Task: estimate the PBE result for molybdenum (at 6 GPa).
Answer: atomic volume 15 Å³/atom
When Mo (Im-3m) at ambient pressure is measured, the volume is 15.58 Å³/atom (diffraction).

Q: What does MACE-MPA-0 (machine-learned potential) give for HfTaTi2Si4 [Pmm2]?
A: The atomic volume is 16 Å³/atom.

Task: estimate the PBEsol result for Cu2Sb-type manganese aluminum germanide (-3% uniaxial strain along [001]).
Answer: average lateral strain 0.845 %

Task: estimate the r²SCAN result for Sr2TiTaO6 [P4/mmm] (+1.5% shear strain between [110] and [001]).
Answer: density of states within about 0.2 eV of the Fermi energy 0.213 states/eV per atom, elastic strain energy 0.791 meV/atom and shear stress σ_s 1.364 GPa

Q: What does SevenNet-l3i5 (machine-learned potential) give for orthorhombic Hf3ZrO8 [#25]?
A: The atomic volume is 11 Å³/atom.

Q: What does r²SCAN give for hexagonal NbWAl [#187]?
A: The atomic volume is 17 Å³/atom.

Q: What does PET-MAD-S 1.6 (machine-learned potential) give for rhombohedral TaWC2 [#166] (-4.5% biaxial strain in the (10-10) plane, other dimensions held)?
A: The elastic strain energy is 107.9 meV/atom and the average in-plane stress (tensile positive) is -41.24 GPa.

Task: estimate the vdW-DF-C09 result for orthorhombic WMo3S8 [#25].
Answer: harmonic average of the effective mass of holes over crystal directions 0.673 m0

Q: What does PBEsol give for SrCaO2 [Pnma]?
A: The calculated density is 4.284 g/cm^3, the mean nearest-neighbor separation is 2.333 Å, the cell parameter a is 6.034 Å, the b-axis length is 3.484 Å, the c is 11.78 Å and the shortest Ca nearest-neighbor distance is 2.249 Å.

Task: estimate the SevenNet-l3i5 (machine-learned potential) result for tetragonal NbTaC2 [#123] (remark: without LO-TO splitting).
Answer: highest Γ-point phonon frequency 528 cm^-1

Q: What does PBE+U+D3(BJ) give for Mg5ZnSe6 [P4/mmm]?
A: The atomic volume is 20 Å³/atom.

Q: What does PET-OMat-S (machine-learned potential) give for bcc elemental iron [#229] (-2.4% uniaxial strain along [001])?
A: The atomic volume is 11 Å³/atom.
In the lab, unstrained Fe (Im-3m) shows a volume of 11.84 Å³/atom (diffraction).

Q: What does WC give for Cs2TaNbO6 [Pmm2] (-1.2% biaxial strain in the (001) plane)?
A: The elastic strain energy is 2.846 meV/atom and the average in-plane stress (tensile positive) is -2.159 GPa.

Task: estimate the LDA result for zirconium nickel stannide half-Heusler.
Answer: atomic volume 18 Å³/atom
Experiment gives it a volume of 18.91 Å³/atom (diffraction).

Q: What does WC give for rhombohedral Al2PAs [#160]?
A: The average electron effective mass is 0.32 m0.

Q: What does PBEsol give for monoclinic Ge2CO6 [#5]?
A: The atomic volume is 11 Å³/atom.

Q: What does PBE give for monoclinic Ni2Cu3 [#12] (remark: doubtful)?
A: The density of states within about 0.2 eV of the Fermi energy is 0.747 states/eV per atom.

Task: estimate the PET-OMat-S (machine-learned potential) result for trigonal TaNbCN [#156] (-2.4% biaxial strain in the (11-20) plane).
Answer: atomic volume 14 Å³/atom

Task: estimate the rVV10 result for trigonal InBSb2 [#156].
Answer: density of states within about 0.2 eV of the Fermi energy 0.269 states/eV per atom and mean magnitude of the group velocity on the Fermi surface 4.680 10⁵ m/s

Task: estimate the PBE result for orthorhombic B3N2P [#44].
Answer: calculated band gap E_g 0.7 eV

Q: What does PBEsol give for B1 silver monofluoride (remark: without LO-TO splitting)?
A: The highest Γ-point phonon frequency is 189 cm^-1.
When it is measured, the zone-centre TO phonon is 5.1 THz, or 170 cm⁻¹ (NaCl structure).

Task: estimate the r2SCANh result for ScIn2GaO6 [R3].
Answer: calculated band gap E_g 4.1 eV

Q: What does r2SCAN+D3(BJ) give for rock-salt lithium chloride?
A: The calculated density is 2.202 g/cm^3, the cell parameter a is 5.038 Å and the shortest Li nearest-neighbor distance is 2.519 Å.
Experiment gives it a density of 2.068 g/cm³ (rock-salt, 298 K) and a = 5.13 Å (cF8).

Q: What does LDA give for a two-dimensional crystal of MnFeBr4 (+2% uniaxial strain in its plane, at right angles to a shortest lattice vector)?
A: The density of states at the Fermi energy is 1.099 states/eV per atom, the spin polarization near the Fermi level is -99.99 % and the largest atomic spin magnetic moment is 4.326 μ_B.